Computed values

Formula, System, Method, Remark, Highest zone-center phonon [cm-1], observed
chalcopyrite CuGaS2, -1% [110] uniaxial strain, PET-OMat-S (machine-learned potential), without LO-TO splitting, 345, "unstrained CuGaS2 (chalcopyrite, I-42d): highest zone-centre phonon = 372 cm⁻¹ (Raman spectroscopy)"